PBE predicts that NbMo4 (space group R-3m) has an atomic volume of 16.8 Å^3/atom. PET-OMAD-S (machine-learned potential) gives In3AsSb2 (space group Imm2) (+0.75% biaxial strain in the (001) plane) an atomic volume of 32.5 Å^3/atom. PET-OMat-S (machine-learned potential) gives PbZnSSe (space group P3m1) (at 2 GPa) an atomic volume of 27.7 Å^3/atom. MEAM (force field) gives bcc iron an atomic volume of 11.7 Å^3/atom. Measurements on it find a volume of 11.70 Å³/atom (8 K, diffraction).